## BeO2Zn (I-42d, No. 122), under biaxial strain of +1.5% in the (100) plane
hybrid DFT (HSE06) results
computed band gap: 4.54 eV

## Ag3ZnIn2 (P4/mmm)
DFT (LDA) results
computed band gap: 0.00 eV

## AuNi2Si (P4/mmm, No. 123), lattice parameters set to Ni2AuGa values
hybrid DFT (HSE06) results
computed band gap: 0.00 eV

## Cd2HgMg2Te5 (Imm2, No. 44)
ωB97X results
remark: doubtful: the k-mesh, or the interpolation on it, may be too coarse
computed band gap: 6.21 eV

## SnPb3SeTe3 (R3m)
DFT (r2SCAN) results
computed band gap: 0.66 eV

## BaBiS3 (Imma, No. 74)
DFT (PBEsol) results
computed band gap: 0.00 eV

## Y2Ga3Al3 (Pmmm)
HSE12s results
computed band gap: 0.00 eV

## Mo4Nb3Ti2 (P-3m1, No. 164), lattice parameters set to Nb3W2Mo4 values
SCAN results
computed band gap: 0.00 eV

## strontium gallate (Fd-3m, No. 227)
HISS results
computed band gap: 4.73 eV
measured: SrGa2O4 (phase not stated): optical gap = 4.7 eV (optical absorption)

## wurtzite-derived Mg2N3P, uniaxial strain ε = +0.5% along [001]
SOGGA11-X results
computed band gap: 7.22 eV
measured: unstrained Mg2N3P (Cmc21): band gap = 5.3 eV (powder, N K-edge X-ray emission and absorption spectroscopy)

## MoNb2Zn (P4/mmm, No. 123), uniaxial strain ε = -0.75% along [110]
optB88-vdW results
computed band gap: 0.00 eV

## ordered Hf0.75Zr0.25Se2 (P2/m, No. 10)
B3LYP results
computed band gap: 1.01 eV

## CdHgMgTe4Zn (Cm, No. 8), under biaxial strain of -3% in the (010) plane
PBEsol+D3(BJ) results
computed band gap: 0.56 eV

## Co2Ge2NbTa (P-4m2, No. 115)
hybrid DFT (HSE06) results
computed band gap: 1.73 eV

## CaCdSn2P4 (I-4)
DFT (PBEsol) results
computed band gap: 0.76 eV

## Ag10AuPt (Fmmm, No. 69), under biaxial strain of +1.5% in the (100) plane
HSEsol results
computed band gap: 0.00 eV